Calculated properties

DFT (PBEsol) predicts that a sheet of BSb has an E_vac − E_VBM of 4.57 eV.
DFT (PBE) gives Cd2ZnTe3 [P3m1, no. 156] a bulk modulus of 38 GPa.
DFT (PBEsol) gives PtS [P42/mmc, no. 131] (biaxially strained by -0.75% in the (001) plane) a cell length a of 3.449 Å, a c of 6.106 Å, a D_calc of 10.38 g/cc, a mean nearest-neighbor separation of 2.303 Å, a distance from platinum to the closest atom in its first coordination shell of 2.303 Å and a longest Pt–neighbour distance in the first coordination sphere of 2.303 Å. Experimentally, unstrained PtS (P42/mmc) has a = 3.47, c = 6.11 Å (X-ray powder diffraction) and a density of 10.04 g/cm³ (300 K).
DFT (PBE) gives ZrTi7N4 [Amm2] (-3% uniaxial strain along [001]) (remark: without LO-TO splitting) a highest Γ-point phonon frequency of 680 cm^-1.